Calculated properties

* NaBF4 (P-4): r2SCAN cell volume per atom 11.9 Å^3/atom; vs lab value: NaBF4 (Cmcm): volume 12.11 Å³/atom (diffraction)
* BaHfSe3 (Pnma): r2SCAN+D3 cell volume per atom 27.1 Å^3/atom
* AgMn2BS4 (Pmn21): r2SCAN cell volume per atom 18.8 Å^3/atom
* RuIr3 (Pm-3m): PBE cell volume per atom 14.3 Å^3/atom
* SmAu4Sn2 (I4/mmm): r2SCAN cell volume per atom 21.6 Å^3/atom
* WMoI2Br4 (Pmma): r2SCAN+U cell volume per atom 35.9 Å^3/atom
* WSe2 (P-6m2): r2SCAN+D4 cell volume per atom 22.7 Å^3/atom; vs lab value: WSe2 (P63/mmc): volume 20.15 Å³/atom (diffraction)
* Ba2ZnWO6 (Fm-3m): PBE cell volume per atom 13.8 Å^3/atom; vs lab value: volume 13.37 Å³/atom (diffraction)
* Cs2Hg3Te4 (P42/mcm): r2SCAN+rVV10 cell volume per atom 37.4 Å^3/atom
* K2RuNbO6 (Imma): PBEsol cell volume per atom 14.2 Å^3/atom
* Ca2Sb (I4/mmm): PBE cell volume per atom 31.9 Å^3/atom; vs lab value: Ca2Sb (I4mm): volume 30.04 Å³/atom (diffraction)
* BiI3 (P-3m1): PBE cell volume per atom 44.2 Å^3/atom; vs lab value: BiI3 (R-3): volume 42.23 Å³/atom (diffraction)
* CuMnCl4 (I-4): PBE cell volume per atom 30.6 Å^3/atom
* Re2Os5B4 (R3m): PBE cell volume per atom 11.6 Å^3/atom
* AcFeTh2O6 (R-3m): r2SCAN+U cell volume per atom 16.6 Å^3/atom
* U2TiO6 (Ccce): r2SCAN cell volume per atom 12.7 Å^3/atom